When tetragonal Al1 Cu1 Ge1 Te4 (space group #82) is calculated with DFT (r2SCAN), the lattice thermal conductivity along a at 300 K by the Boltzmann equation in r2SCAN is 5.32 W/(m K), the lattice thermal conductivity along b at 300 K by the Boltzmann equation in r2SCAN is 5.32 W/(m K), the lattice thermal conductivity along c at 300 K by the Boltzmann equation in r2SCAN is 5.15 W/(m K), the free path beyond which half of the heat is carried at 300 K by the Boltzmann equation in r2SCAN is 90.5 nm, the mean lattice thermal conductivity with one isotope of each element at 300 K by the Boltzmann equation in r2SCAN is 5.38 W/(m K) and the share of the heat-carrying phonons' scattering that is by four-phonon collisions at 300 K by the Boltzmann equation in r2SCAN is 8.1 %. When tetragonal ZnP2 is calculated with DFT (r2SCAN), the lattice thermal conductivity along a at 300 K by the Boltzmann equation in r2SCAN is 20.57 W/(m K), the lattice thermal conductivity along b at 300 K by the Boltzmann equation in r2SCAN is 20.57 W/(m K), the lattice thermal conductivity along c at 300 K by the Boltzmann equation in r2SCAN is 17.82 W/(m K), the free path beyond which half of the heat is carried at 300 K by the Boltzmann equation in r2SCAN is 408.5 nm, the mean lattice thermal conductivity with one isotope of each element at 300 K by the Boltzmann equation in r2SCAN is 20.24 W/(m K) and the share of the heat-carrying phonons' scattering that is by four-phonon collisions at 300 K by the Boltzmann equation in r2SCAN is 5.5 %. In the lab, it shows a thermal conductivity of 14 W/(m K) (single crystal, 300 K). When kawazulite (Bi2Te2Se) is calculated with r²SCAN+rVV10, the lattice thermal conductivity along a at 300 K by the Boltzmann equation in r2SCAN is 2.44 W/(m K), the lattice thermal conductivity along b at 300 K by the Boltzmann equation in r2SCAN is 2.44 W/(m K), the lattice thermal conductivity along c at 300 K by the Boltzmann equation in r2SCAN is 0.72 W/(m K), the free path beyond which half of the heat is carried at 300 K by the Boltzmann equation in r2SCAN is 37.4 nm, the mean lattice thermal conductivity with one isotope of each element at 300 K by the Boltzmann equation in r2SCAN is 1.87 W/(m K) and the share of the heat-carrying phonons' scattering that is by four-phonon collisions at 300 K by the Boltzmann equation in r2SCAN is 8.2 %. As measured, Bi2Te2Se (R-3m) has a thermal conductivity of 1.26 W/(m K) (in the basal plane, 300 K, less the electrons' part, lattice part) and a thermal conductivity of 1.56 W/(m K). We ran r²SCAN+rVV10 on tetragonal Be1 Cu2 Si1 Te4 (space group #82) and found that its lattice thermal conductivity along a at 300 K by the Boltzmann equation in r2SCAN is 12.65 W/(m K), its lattice thermal conductivity along b at 300 K by the Boltzmann equation in r2SCAN is 12.65 W/(m K), its lattice thermal conductivity along c at 300 K by the Boltzmann equation in r2SCAN is 12.21 W/(m K), its free path beyond which half of the heat is carried at 300 K by the Boltzmann equation in r2SCAN is 173.2 nm, its mean lattice thermal conductivity with one isotope of each element at 300 K by the Boltzmann equation in r2SCAN is 12.95 W/(m K) and its share of the heat-carrying phonons' scattering that is by four-phonon collisions in r2SCAN with dispersion forces at 300 K is 13.3 %. We ran DFT (r2SCAN) on tetragonal Hf2 O6 Ti1 (space group #136) and found that its lattice thermal conductivity along a at 300 K by the Boltzmann equation in r2SCAN is 7.02 W/(m K), its lattice thermal conductivity along b at 300 K by the Boltzmann equation in r2SCAN is 7.02 W/(m K), its lattice thermal conductivity along c at 300 K by the Boltzmann equation in r2SCAN is 8.26 W/(m K), its free path beyond which half of the heat is carried at 300 K by the Boltzmann equation in r2SCAN is 19.7 nm, its mean lattice thermal conductivity with one isotope of each element at 300 K by the Boltzmann equation in r2SCAN is 7.48 W/(m K) and its share of the heat-carrying phonons' scattering that is by four-phonon collisions at 300 K by the Boltzmann equation in r2SCAN is 11.4 %. When monoclinic Cu2 Ge1 Hg1 S2 Te2 (space group #5) is calculated with DFT (r2SCAN) (remark: without scattering by electrons), the lattice thermal conductivity along a at 300 K by the Boltzmann equation in r2SCAN is 1.51 W/(m K), the lattice thermal conductivity along b at 300 K by the Boltzmann equation in r2SCAN is 1.50 W/(m K), the lattice thermal conductivity along c at 300 K by the Boltzmann equation in r2SCAN is 1.71 W/(m K), the mean lattice thermal conductivity with one isotope of each element at 300 K by the Boltzmann equation in r2SCAN is 1.53 W/(m K) and the lattice thermal conductivity in its best direction at 300 K by the Boltzmann equation in r2SCAN is 1.75 W/(m K). We ran DFT (r2SCAN) on chalcopyrite LiInSe2 and found that its lattice thermal conductivity along a at 300 K by the Boltzmann equation in r2SCAN is 6.29 W/(m K), its lattice thermal conductivity along b at 300 K by the Boltzmann equation in r2SCAN is 6.29 W/(m K), its lattice thermal conductivity along c at 300 K by the Boltzmann equation in r2SCAN is 8.52 W/(m K), its free path beyond which half of the heat is carried at 300 K by the Boltzmann equation in r2SCAN is 108.1 nm, its mean lattice thermal conductivity with one isotope of each element at 300 K by the Boltzmann equation in r2SCAN is 7.20 W/(m K) and its share of the heat-carrying phonons' scattering that is by four-phonon collisions at 300 K by the Boltzmann equation in r2SCAN is 17.5 %. Measurements on LiInSe2 (Pna21) find a thermal conductivity of 4.9 W/(m K) (295 K). We ran r²SCAN+rVV10 on chalcopyrite CdGeP2 (space group #122) and found that its lattice thermal conductivity along a at 300 K by the Boltzmann equation in r2SCAN is 14.25 W/(m K), its lattice thermal conductivity along b at 300 K by the Boltzmann equation in r2SCAN is 14.25 W/(m K), its lattice thermal conductivity along c at 300 K by the Boltzmann equation in r2SCAN is 13.67 W/(m K), its free path beyond which half of the heat is carried at 300 K by the Boltzmann equation in r2SCAN is 322.2 nm, its mean lattice thermal conductivity with one isotope of each element at 300 K by the Boltzmann equation in r2SCAN is 14.58 W/(m K) and its share of the heat-carrying phonons' scattering that is by four-phonon collisions at 300 K by the Boltzmann equation in r2SCAN is 12.7 %. Measurements on it find a thermal conductivity of 11 W/(m K) (300 K). We ran DFT (r2SCAN) on monoclinic Al2 Ge2 O7 (space group #15) and found that its lattice thermal conductivity along a at 300 K by the Boltzmann equation in r2SCAN is 12.02 W/(m K), its lattice thermal conductivity along b at 300 K by the Boltzmann equation in r2SCAN is 12.14 W/(m K), its lattice thermal conductivity along c at 300 K by the Boltzmann equation in r2SCAN is 11.82 W/(m K), its free path beyond which half of the heat is carried at 300 K by the Boltzmann equation in r2SCAN is 118.1 nm, its mean lattice thermal conductivity with one isotope of each element at 300 K by the Boltzmann equation in r2SCAN is 12.22 W/(m K) and its share of the heat-carrying phonons' scattering that is by four-phonon collisions at 300 K by the Boltzmann equation in r2SCAN is 10.3 %. When AgAlTeS (space group Cc) is calculated with DFT (r2SCAN), the lattice thermal conductivity along a at 300 K by the Boltzmann equation in r2SCAN is 1.17 W/(m K), the lattice thermal conductivity along b at 300 K by the Boltzmann equation in r2SCAN is 0.97 W/(m K), the lattice thermal conductivity along c at 300 K by the Boltzmann equation in r2SCAN is 1.37 W/(m K), the free path beyond which half of the heat is carried at 300 K by the Boltzmann equation in r2SCAN is 39.3 nm, the mean lattice thermal conductivity with one isotope of each element at 300 K by the Boltzmann equation in r2SCAN is 1.15 W/(m K) and the share of the heat-carrying phonons' scattering that is by four-phonon collisions at 300 K by the Boltzmann equation in r2SCAN is 21.5 %. When Sc2TeSe2 (space group Immm) is calculated with r²SCAN+rVV10, the lattice thermal conductivity along a at 300 K by the Boltzmann equation in r2SCAN is 7.40 W/(m K), the lattice thermal conductivity along b at 300 K by the Boltzmann equation in r2SCAN is 7.60 W/(m K), the lattice thermal conductivity along c at 300 K by the Boltzmann equation in r2SCAN is 4.40 W/(m K), the free path beyond which half of the heat is carried at 300 K by the Boltzmann equation in r2SCAN is 27.9 nm, the mean lattice thermal conductivity with one isotope of each element at 300 K by the Boltzmann equation in r2SCAN is 6.57 W/(m K) and the share of the heat-carrying phonons' scattering that is by four-phonon collisions at 300 K by the Boltzmann equation in r2SCAN is 14.8 %. We ran r²SCAN+rVV10 on monoclinic Se5 Te1 (space group #5) and found that its lattice thermal conductivity along a at 300 K by the Boltzmann equation in r2SCAN is 0.82 W/(m K), its lattice thermal conductivity along b at 300 K by the Boltzmann equation in r2SCAN is 0.96 W/(m K), its lattice thermal conductivity along c at 300 K by the Boltzmann equation in r2SCAN is 2.88 W/(m K), its free path beyond which half of the heat is carried at 300 K by the Boltzmann equation in r2SCAN is 13.8 nm, its share of the heat-carrying phonons' scattering that is by four-phonon collisions at 300 K by the Boltzmann equation in r2SCAN is 9.3 % and its lattice thermal conductivity in its best direction at 300 K by the Boltzmann equation in r2SCAN is 2.88 W/(m K). When LaMoN3 (space group C2/c) is calculated with DFT (r2SCAN), the lattice thermal conductivity along a at 300 K by the Boltzmann equation in r2SCAN is 3.11 W/(m K), the lattice thermal conductivity along b at 300 K by the Boltzmann equation in r2SCAN is 2.76 W/(m K), the lattice thermal conductivity along c at 300 K by the Boltzmann equation in r2SCAN is 4.59 W/(m K), the free path beyond which half of the heat is carried at 300 K by the Boltzmann equation in r2SCAN is 16.0 nm, the mean lattice thermal conductivity with one isotope of each element at 300 K by the Boltzmann equation in r2SCAN is 3.59 W/(m K) and the share of the heat-carrying phonons' scattering that is by four-phonon collisions at 300 K by the Boltzmann equation in r2SCAN is 5.0 %. When scheelite-type ZrSiO4 is calculated with DFT (r2SCAN), the lattice thermal conductivity along a at 300 K by the Boltzmann equation in r2SCAN is 18.24 W/(m K), the lattice thermal conductivity along b at 300 K by the Boltzmann equation in r2SCAN is 18.24 W/(m K), the lattice thermal conductivity along c at 300 K by the Boltzmann equation in r2SCAN is 12.14 W/(m K), the free path beyond which half of the heat is carried at 300 K by the Boltzmann equation in r2SCAN is 53.3 nm, the mean lattice thermal conductivity with one isotope of each element at 300 K by the Boltzmann equation in r2SCAN is 16.51 W/(m K) and the share of the heat-carrying phonons' scattering that is by four-phonon collisions at 300 K by the Boltzmann equation in r2SCAN is 1.9 %. In the lab, ZrSiO4 (zircon, I41/amd) shows a thermal conductivity of 0.0401 W/(cm K) (single crystal, in the basal plane, 318.7 K, natural crystal with some impurity) and a thermal conductivity of 4.8 W/(m K) (along c, 298 K). When orthorhombic Mn1 Mo1 N2 (space group #57) is calculated with DFT (r2SCAN) (remark: without scattering by spins), the lattice thermal conductivity along a at 300 K by the Boltzmann equation in r2SCAN is 25.25 W/(m K), the lattice thermal conductivity along b at 300 K by the Boltzmann equation in r2SCAN is 24.72 W/(m K), the lattice thermal conductivity along c at 300 K by the Boltzmann equation in r2SCAN is 10.53 W/(m K), the mean lattice thermal conductivity with one isotope of each element at 300 K by the Boltzmann equation in r2SCAN is 21.68 W/(m K) and the lattice thermal conductivity in its best direction at 300 K by the Boltzmann equation in r2SCAN is 25.25 W/(m K). We ran DFT (r2SCAN) on orthorhombic Al1 S6 Y3 (space group #36) and found that its lattice thermal conductivity along a at 300 K by the Boltzmann equation in r2SCAN is 3.71 W/(m K), its lattice thermal conductivity along b at 300 K by the Boltzmann equation in r2SCAN is 2.54 W/(m K), its lattice thermal conductivity along c at 300 K by the Boltzmann equation in r2SCAN is 3.92 W/(m K), its free path beyond which half of the heat is carried at 300 K by the Boltzmann equation in r2SCAN is 48.6 nm, its mean lattice thermal conductivity with one isotope of each element at 300 K by the Boltzmann equation in r2SCAN is 3.40 W/(m K) and its share of the heat-carrying phonons' scattering that is by four-phonon collisions at 300 K by the Boltzmann equation in r2SCAN is 4.5 %.